Task: estimate the DFT-r2SCAN result for tetragonal nickel gallium silicide Ni5GaSi (No. 123).
Answer: formation energy from the elements -0.33 eV atom⁻¹

Q: What does DFT-HSE06 give for rhombohedral AlCdPS (No. 160)?
A: The elastic constant C33 is 148.1 GPa, the elastic constant C44 is 28.77 GPa, the Poisson's ratio (Hill) is 0.303, the polycrystalline longitudinal sound velocity is 5.655 km/s, the isotropic aggregate VS is 3.004 km/s and the elastic Debye temperature θD is 353.9 K.

Q: What does rev-vdW-DF2 give for VPt2S6 (P-3m1)?
A: The cell volume per atom is 18.2 A^3/atom.

Task: estimate the DFT-PBEsol result for orthorhombic strontium magnesium silicide SrMgSi (No. 62) (uniaxial [100] strain of -1%).
Answer: cell volume per atom 24.5 A^3/atom

Q: What does MS1 give for trigonal Al5As3InP3 (No. 156)?
A: The CBM effective mass is 0.34 m_e.

Q: What does BEEF-vdW give for monoclinic As2La2SSc4 (No. 8) (remark: doubtful: it includes the strain energy of another functional's geometry)?
A: The formation energy from the elements is -0.99 eV atom⁻¹.

Q: What does DFT-HSE06 give for rhombohedral scandium chromium aluminum oxide ScCr2AlO6 (No. 146) (uniaxial [0001] strain of +0.8%)?
A: The calculated band gap is 4.43 eV.

Task: estimate the DFT-HSE06 result for orthorhombic intermetallic W2Mo (No. 63).
Answer: calculated band gap 0.00 eV

Q: What does DFT-r2SCAN give for triclinic intermetallic Nb3VAu2 (No. 2)?
A: The DOS near EF (about ±0.4 eV) is 0.682 states/eV per atom and the relative energy E_rel (reference: Amm2 ordering) is 2.338 meV/atom.

Task: estimate the rVV10 result for rhombohedral C4Cl3CoO4Si (No. 146) (uniaxial [11-20] strain of +1.5%).
Answer: strain-induced change in total energy 0.069 meV/atom and axial stress under uniaxial loading (tensile positive) 0.077 GPa

Task: estimate the MS-B86bl result for orthorhombic magnesium titanium oxide MgTi2O4 (No. 63) (-1.5% (001) biaxial strain).
Answer: DOS near EF (about ±0.4 eV) 0.402 states/eV per atom

Q: What does DFT-PBEsol give for manganese metagermanate ilmenite (-1.5% (0001) biaxial strain)?
A: The cell volume per atom is 10.3 A^3/atom.
As measured, unstrained MnGeO3 (Pbca) has a volume of 12.07 Å³/atom (diffraction).

Task: estimate the TPSS result for monoclinic lutetium orthoniobate (LuNbO4) (No. 13) (remark: doubtful: it includes the strain energy of another functional's geometry).
Answer: formation energy from the elements -3.21 eV atom⁻¹

Task: estimate the rVV10 result for monoclinic C12H16CdN2Se8 (No. 12).
Answer: cell volume per atom 15.1 A^3/atom

Q: What does HSE06+D3(BJ) give for triclinic O7Sb4Se (No. 2)?
A: The calculated lowest direct band-gap energy E_dir is 1.012 eV.

Task: estimate the PET-OMAD-S (machine-learned potential) result for monoclinic indium germanide In8Ge3 (No. 12) (remark: doubtful: it relaxed to a cell whose proportions differ from the given one's by over 8%).
Answer: cell volume per atom 23.6 A^3/atom